cubic TmPt2 intermetallic (Fd-3m, No. 227) was studied in rVV10, where its formation energy equals -1.06 eV/atom.
body-centered tetragonal niobium dioxide (I4_1/a, No. 88) was studied in PBE0, where its lattice constant a equals 13.716 Å and its lattice constant c equals 5.938 Å. In the lab, NbO2 (I41/a) shows a = 13.7, c = 5.987 Å (low-temperature tetragonal, 298 K).
orthorhombic CsLu7Se11 (cesium lutetium selenide) (Cmce, No. 64) (on the r2SCAN+rVV10 structure) was studied in LAK, where its calculated least direct gap equals 2.12 eV.
cubic dysprosium oxide was studied in LDA (remark: 4f levels left out), where its calculated band gap equals 3.98 eV. Experimentally, it has a band gap of 5.0 eV.
sillenite Bi12GeO20 was studied in vdW-DF-cx, where its elastic constant C33 equals 131 GPa, its elastic constant C44 equals 28.0 GPa and its elastic constant C66 equals 28.0 GPa. Experimentally, Bi12GeO20 (I23) has a C44 of 25.5 GPa (cubic, single crystal).
C15 GdAl2 was studied in BEEF-vdW, where its net magnetic moment equals 2.45 μB/atom. Experimentally, it has a saturation moment per atom of 2.37 μB (MgCu2 type, single crystal, 4.2 K, induction magnetometry).
CsCl-type CsAu (Pm-3m) was studied in AM05, where its calculated band gap equals 0.99 eV. In experiments on CsAu (Pm-3m), the optical gap is 2.6 eV (optical absorption).
Within rVV10, AgIO3 (Pca21) is found to have a formation energy of -0.41 eV/atom. Measurements on it find a formation enthalpy of -41.8 kcal/mol.
Within r²SCAN+D3, orthorhombic LuCoC2 (lutetium cobalt carbide) (Amm2, No. 38) is found to have a volume of 11.1 Å³/atom.
Within HSE06+D3, B2 MgAg is found to have a volume of 17.1 Å³/atom. Experiment gives it a volume of 16.85 Å³/atom (diffraction).
Within PBE0, monoclinic Cs2Hg3I8 (cesium mercury iodide) (Cm, No. 8) (remark: it relaxed far from the starting structure) is found to have a calculated band gap of 3.52 eV.
triclinic CsCuS6 (cesium copper sulfide) (P-1, No. 2) was studied in rVV10, where its lattice constant a equals 7.136 Å, its lattice constant b equals 10.699 Å, its lattice constant c equals 11.245 Å, its cell angle α equals 74.63 degrees, its cell angle β equals 87.01 degrees and its cell angle γ equals 78.37 degrees.